Simulation summary

r²SCAN run on perovskite KFeF3 (remark: not the ground state) finished: largest spin moment on one atom = 3.669 μB; vs experiment: ordered moment = 4.4 μB (perovskite, for Fe, neutron diffraction)
PET-MAD-S 1.6 (machine-learned potential) run on 10H-ZnS, under 4.5 GPa pressure finished: volume = 18.6 Å³/atom; vs experiment: ZnS (10-layer polytype, P63mc) at ambient pressure: volume = 19.76 Å³/atom (diffraction)
LDA run on Cu2SeBr2 (Pmmm), under 2 GPa pressure finished: volume = 22.7 Å³/atom
PBE+D3(BJ) run on wurtzite MgO (P63mc), +2% biaxial strain in the (10-10) plane finished: volume = 12.1 Å³/atom; vs experiment: unstrained MgO (Fm-3m): volume = 9.31 Å³/atom (296 K, diffraction)
MACE-MPA-0 (machine-learned potential) run on Cd2Zn2S3Se (P3m1) finished: volume = 24.1 Å³/atom
PBE+D3(BJ) run on WS2 (P63/mmc), +1.5% biaxial strain in the (0001) plane finished: static dielectric constant = 11.8
HSE06 run on Na2FeO4 (Cmcm), spins ferromagnetic finished: theoretical band gap = 2.75 eV
r²SCAN run on BaPd2Sb2 (P4/mmm), +2% biaxial strain in the (001) plane, other dimensions held finished: density of states within about 0.2 eV of the Fermi level = 0.336 states/eV per atom, energy relative to the unstrained cell = 8.599 meV/atom, mean in-plane stress, positive in tension = 2.671 GPa
SevenNet-l3i5 (machine-learned potential) run on HfTeO2, sheet finished: formation energy = -2.21 eV/atom
MACE-MPA-0 (machine-learned potential) run on PbCl2 (P42/mnm) finished: volume = 34.7 Å³/atom; vs experiment: PbCl2 (Pnma): volume = 25.91 Å³/atom (diffraction)
PBE run on tantalum niobium carbide Ta5NbC6 (Cmmm) finished: theoretical band gap = 0.00 eV
rev-vdW-DF2 run on In2VPO8 (Amm2), +3.6% biaxial strain in the (001) plane finished: theoretical smallest direct gap = 2.330 eV
PBEsol run on TiGeC2 (P6_3mc) finished: volume = 12.4 Å³/atom
PBE run on HgZn7SeTe7 (Pm), +2% strain along the [001] axis, no transverse cell relaxation finished: mean electron effective mass = 0.06 m_e
PBE+D3(BJ) run on ZnSiN2 (Pna2_1), at the lattice parameters of ZnGeN2 finished: theoretical band gap = 2.68 eV
PET-OMAD-S (machine-learned potential) run on Ge3STe2 (P-3m1) (remark: without LO-TO splitting) finished: highest zone-center phonon frequency = 189 cm-1
HSE06@PBE run on W2S3Se (Cm), -1.5% strain along the [010] axis, no transverse cell relaxation finished: theoretical smallest direct gap = 1.955 eV
PBEsol run on GeSiN2O (P2_1), -1.5% (010) biaxial strain finished: theoretical smallest direct gap = 4.037 eV
PBE0@PBE run on calcium hafnium nitride Ca4HfN4 (P-1), +2% (100) biaxial strain finished: theoretical band gap = 2.81 eV
PET-OMAD-S (machine-learned potential) run on MoSe3 (Pm-3m) finished: volume = 29.0 Å³/atom
PBEsol run on YLuSe2F2 (R-3m), +1.6% (0001) biaxial strain finished: mean electron effective mass = 0.53 m_e
PBE run on intermetallic PdAuSn2 (P-3m1), uniaxial strain ∥ [0001]: -0.75% finished: density of states within about 0.2 eV of the Fermi level = 0.399 states/eV per atom, mean Fermi velocity = 8.650 10⁵ m/s, energy relative to the unstrained cell = 0.304 meV/atom, uniaxial stress, positive in tension = -0.775 GPa
PBE run on intermetallic TiMoRu2 (P4/mmm) finished: volume = 14.7 Å³/atom
PBEsol run on intermetallic ErAgSn (F-43m) finished: density = 8.798 g/cm³, mean distance to the nearest neighbour = 2.890 Å, lattice constant a = 6.674 Å, mean distance from the Ag site to its 8 nearest neighbours = 2.890 Å